According to r2SCAN, fluorite-type CoSi2 in Fm-3m (-1% biaxial strain in the (001) plane) (remark: without LO-TO splitting) has a highest zone-center phonon frequency of 356 cm-1.

According to MACE-MPA-0 (machine-learned potential), CuGe3Se3Te in P4/mmm has an elastic constant C44 of 20.94 GPa, a Poisson's ratio (Hill average) of 0.276, a longitudinal speed of sound in a polycrystal of 4.128 km/s, a transverse speed of sound in a polycrystal of 2.296 km/s and an elastic Debye temperature of 270.6 K.

According to HSE06@PBE, In6GaAlN8 in P3m1 (+3% biaxial strain in the (0001) plane) has a theoretical band gap of 1.23 eV.

At the PBEsol level, Hf3ZrO8 in P-43m shows a hole mass (harmonic mean over directions) of 1.730 m_e.

At the PBEsol level, MnPdPt3Ni3 in P4mm, tetragonal shows a density of 14.79 g/cm³, a mean distance to the nearest neighbour of 2.535 Å, a lattice constant a of 3.785 Å, a lattice constant c of 7.233 Å and a mean distance from the Pd site to its 12 nearest neighbours of 2.692 Å.

According to PET-OMAD-S (machine-learned potential), Ta2NS in Amm2 (+2.4% uniaxial strain along [010]) has an energy relative to the unstrained cell of 4.901 meV/atom and a uniaxial stress, positive in tension of 4.821 GPa.

At the HSE06@PBE level, CsSrCl3 (cesium strontium chloride) in P1, triclinic (applied [100]–[010] shear of +1.5%) shows a theoretical smallest direct gap of 6.439 eV.

In the lab, MgS (Fm-3m) shows a highest zone-centre phonon of 240 cm⁻¹ (infrared spectroscopy). According to MACE-MPA-0 (machine-learned potential), wurtzite magnesium sulfide in P63mc, hexagonal (remark: without LO-TO splitting) has a highest zone-center phonon frequency of 315 cm-1.

According to PBE+D3(BJ), ordered GaTe0.25Se0.75 in P3m1, trigonal (+0.5% [0001] uniaxial strain) has a lattice constant a of 3.855 Å, a lattice constant c of 16.04 Å, a density of 5.175 g/cm³, a mean distance to the nearest neighbour of 2.488 Å, a shortest distance from Ga to its first shell of neighbours of 2.438 Å and a longest distance from Ga to its first shell of neighbours of 2.621 Å.

According to rev-vdW-DF2, SnZr2WTe8 in P3m1 has a theoretical band gap of 0.00 eV.

According to PBEsol, CaMgZn4As4 in P2/m, monoclinic (-3.6% (001) biaxial strain, out-of-plane dimension fixed) has a lowest optical phonon at the zone centre (negative if imaginary) of 66.61 cm⁻¹.

According to AM05, KTi2TaO6 in P4mm (at 10 GPa) (remark: not the ground state) has a theoretical band gap of 0.00 eV.